HSEsol gives orthorhombic CsVO3 (cesium metavanadate) (Pbcm) a calculated band gap of 4.85 eV. When it is measured, the optical gap is 3.37 eV (powder, indirect, Tauc plot).
PBE0 predicts that tetragonal Pb2MnO4 (P-42_1c) (on the r2SCAN+U structure) has a calculated band gap of 3.18 eV.
CAM-B3LYP predicts that Nd2Te3 (Pnma) (on the r2SCAN+rVV10 structure) (remark: 4f levels left out) has a calculated band gap of 2.78 eV. Measurements on Nd2Te3 (phase not stated) find a band gap of 0.8 eV.
HISS predicts that EuCdGeSe4 (Ama2) (on the r2SCAN+rVV10 structure) has a calculated band gap of 2.13 eV. Experiment gives it a band gap of 2.25 eV (orthorhombic).
hybrid DFT (HSE06) predicts that Na2Be4(B2O5)(BO3)2 (P1) has a calculated band gap of 6.83 eV.
r²SCAN+rVV10's gap plus its shift to 300 K, by r²SCAN's harmonic phonons, and in part a learned potential's expansion of a structure that it relaxed and DFT didn't gives monoclinic Ag2In2GeSe6 (Cc) (on the r2SCAN+rVV10 structure) a calculated band gap of 0.67 eV. When it is measured, the optical gap is 1.59 eV (single crystal, 200 K).
HSE06 with spin-orbit coupling predicts that orthorhombic Pb3(B3O7)(NO3) (Pnma) (on the HSE06 structure) has a calculated band gap of 4.32 eV.
r²SCAN0 gives cubic boron phosphide a calculated band gap of 2.71 eV. In the lab, it shows a band gap of 2.0 eV (300 K).